Hf2VNiSi4 (Pmm2); MS-PBEl; mean density of states in a window of roughly ±0.2 eV centred on EF: 0.492 states/eV per atom
NaAlSe2 (I-42d), -1.6% uniaxial strain along [110]; r2SCAN; average volume per atom: 26.1 Å^3/atom [measured: unstrained NaAlSe2 (C2/c): volume = 24.88 Å³/atom (diffraction)]